Calculated properties

PBEsol run on Mg2STe (P3m1) finished: lattice parameter a = 4.277 Å, c-axis lattice parameter = 6.936 Å, theoretical density = 3.147 g/cc, avg. NN distance rNN = 2.532 Å, minimum first-shell distance around Te = 2.713 Å, longest center-to-vertex distance in the Te coordination polyhedron = 2.796 Å
rVV10 run on SnPtSe4 (P-3m1), -0.5% (0001) biaxial strain finished: lattice parameter a = 3.864 Å, c-axis lattice parameter = 11.22 Å, theoretical density = 7.207 g/cc, avg. NN distance rNN = 2.674 Å, minimum first-shell distance around Pt = 2.580 Å, longest center-to-vertex distance in the Pt coordination polyhedron = 2.580 Å
PBE+D3(BJ) run on NaBH8O7 (P-1), -2% (001) biaxial strain finished: lattice parameter a = 6.482 Å, b = 6.842 Å, c-axis lattice parameter = 7.331 Å, theoretical density = 1.840 g/cc, avg. NN distance rNN = 1.152 Å, minimum first-shell distance around H = 0.978 Å; vs experimental value: NaBH8O7 (P-1): a = 6.837 Å (single crystal, single-crystal X-ray diffraction, on the paper's own axes); unstrained NaBH8O7 (P-1): density = 1.7 g/cm³
PBE run on Er5CoSn3 (P63/mcm) finished: lattice parameter a = 9.018 Å, c-axis lattice parameter = 6.489 Å
LDA run on CuZnO2 (P-4m2), +3% (001) biaxial strain finished: lattice parameter a = 3.267 Å, c-axis lattice parameter = 8.304 Å, theoretical density = 6.029 g/cc, avg. NN distance rNN = 1.929 Å, minimum first-shell distance around O = 1.903 Å, longest center-to-vertex distance in the O coordination polyhedron = 1.959 Å
r2SCAN run on Ba3ZrTi2O9 (Pmm2) finished: lattice parameter a = 4.077 Å, b = 12.10 Å, c-axis lattice parameter = 4.159 Å, theoretical density = 6.012 g/cc, avg. NN distance rNN = 2.124 Å, minimum first-shell distance around O = 1.830 Å
r2SCAN+D3(BJ) run on CdSnO2 (P4/nmm), under an applied pressure of 1.5 GPa finished: lattice parameter a = 3.991 Å, c-axis lattice parameter = 7.719 Å, theoretical density = 7.108 g/cc, avg. NN distance rNN = 2.220 Å, minimum first-shell distance around Cd = 2.204 Å, longest center-to-vertex distance in the Cd coordination polyhedron = 2.204 Å
PBEsol run on B2 AuCd (Pm-3m) finished: lattice parameter a = 3.320 Å, theoretical density = 14.04 g/cc, avg. NN distance rNN = 2.875 Å, minimum first-shell distance around Cd = 2.875 Å, longest center-to-vertex distance in the Cd coordination polyhedron = 2.875 Å; vs experimental value: a = 3.312 Å (β, bcc, phase stable above 100 °C); AuCd (trigonal, P31m): density = 14.02 g/cm³ (298 K, X-ray density, X-ray diffraction)
PBE run on AgPb (Pm-3m) finished: lattice parameter a = 3.657 Å, theoretical density = 10.70 g/cc, avg. NN distance rNN = 3.167 Å
PBE run on Pt3Pd2Ni3Si4 (Pm) finished: lattice parameter a = 6.295 Å, b = 3.593 Å, c-axis lattice parameter = 7.181 Å, theoretical density = 11.11 g/cc, avg. NN distance rNN = 2.345 Å, angle β between the conventional lattice vectors a and c = 90.73 degrees
PBE run on Ga3P2As (Imm2) finished: lattice parameter a = 3.949 Å, b = 11.85 Å, c-axis lattice parameter = 5.586 Å, theoretical density = 4.398 g/cc, avg. NN distance rNN = 2.399 Å
PBEsol run on HfNb3S8 (P4/mmm), at 5 GPa finished: lattice parameter a = 4.210 Å, c-axis lattice parameter = 11.82 Å, theoretical density = 5.656 g/cc, avg. NN distance rNN = 2.562 Å, ⟨d⟩ from the Nb site to its 8 NNs = 2.561 Å
PBEsol run on SnSiC2 (P63mc), uniaxial strain ∥ [11-20]: -0.75% finished: lattice parameter a = 3.319 Å, c-axis lattice parameter = 10.93 Å, theoretical density = 5.464 g/cc, avg. NN distance rNN = 1.948 Å, minimum first-shell distance around Sn = 2.092 Å, longest center-to-vertex distance in the Sn coordination polyhedron = 2.194 Å
PBEsol run on Pb4Mg4S7Se (Cm) finished: lattice parameter a = 16.55 Å, b = 8.641 Å, c-axis lattice parameter = 6.011 Å, theoretical density = 4.749 g/cc, avg. NN distance rNN = 2.566 Å, angle β between the conventional lattice vectors a and c = 90.20 degrees
PBE+U run on Cu5NiF8 (R-3m) finished: lattice parameter a = 6.224 Å, c-axis lattice parameter = 16.29 Å
PBEsol run on HfVTi2O8 (Cmm2), +1% (100) biaxial strain finished: lattice parameter a = 6.492 Å, b = 6.659 Å, c-axis lattice parameter = 6.072 Å, theoretical density = 5.734 g/cc, avg. NN distance rNN = 1.924 Å, minimum first-shell distance around Hf = 2.059 Å
r2SCAN run on MgScS2I (I-4m2), -0.75% biaxial strain in the (001) plane finished: lattice parameter a = 4.237 Å, c-axis lattice parameter = 14.86 Å, theoretical density = 3.240 g/cc, avg. NN distance rNN = 2.562 Å, minimum first-shell distance around S = 2.449 Å, longest center-to-vertex distance in the S coordination polyhedron = 2.468 Å
PBEsol run on SnGePb6 (P-42m), under an applied pressure of 6 GPa finished: lattice parameter a = 6.395 Å, c-axis lattice parameter = 6.502 Å, theoretical density = 8.958 g/cc, avg. NN distance rNN = 2.722 Å, ⟨d⟩ from the Pb site to its 4 NNs = 2.806 Å
PBE run on CaFeOS (Cmc21), -1% (001) biaxial strain finished: lattice parameter a = 3.708 Å, b = 6.450 Å, c-axis lattice parameter = 11.21 Å, theoretical density = 3.566 g/cc, avg. NN distance rNN = 2.076 Å, minimum first-shell distance around O = 1.882 Å
PBEsol run on LiNO3 (R-3c), uniaxial strain ∥ [11-20]: -0.5% finished: lattice parameter a = 4.687 Å, c-axis lattice parameter = 14.90 Å, theoretical density = 2.430 g/cc, avg. NN distance rNN = 1.433 Å, minimum first-shell distance around Li = 2.123 Å, longest center-to-vertex distance in the Li coordination polyhedron = 2.135 Å; vs experimental value: unstrained LiNO3 (R-3c): density = 2310 kg/m³; unstrained LiNO3 (calcite type (NaNO3 structure), hexagonal cell, R-3c): a = 4.692, c = 15.206 Å (293 K)
r2SCAN run on In2AlP2Sb (Imm2), uniaxial strain ∥ [001]: -1% finished: lattice parameter a = 4.217 Å, b = 4.266 Å, c-axis lattice parameter = 17.79 Å, theoretical density = 4.570 g/cc, avg. NN distance rNN = 2.534 Å, minimum first-shell distance around Al = 2.439 Å
PBEsol run on W3Mn3B4 (Amm2), uniaxial strain ∥ [001]: +3% finished: lattice parameter a = 3.106 Å, b = 8.006 Å, c-axis lattice parameter = 8.152 Å, theoretical density = 12.45 g/cc, avg. NN distance rNN = 2.109 Å, minimum first-shell distance around W = 2.291 Å
PBEsol run on Ba2AlTaO6 (P4/mmm), -2% (001) biaxial strain finished: lattice parameter a = 3.922 Å, c-axis lattice parameter = 8.172 Å, theoretical density = 7.645 g/cc, avg. NN distance rNN = 2.113 Å, minimum first-shell distance around Al = 1.961 Å, longest center-to-vertex distance in the Al coordination polyhedron = 2.095 Å
r2SCAN run on ZrTi3O8 (P-4m2) finished: lattice parameter a = 3.843 Å, c-axis lattice parameter = 9.893 Å, theoretical density = 4.124 g/cc, avg. NN distance rNN = 1.970 Å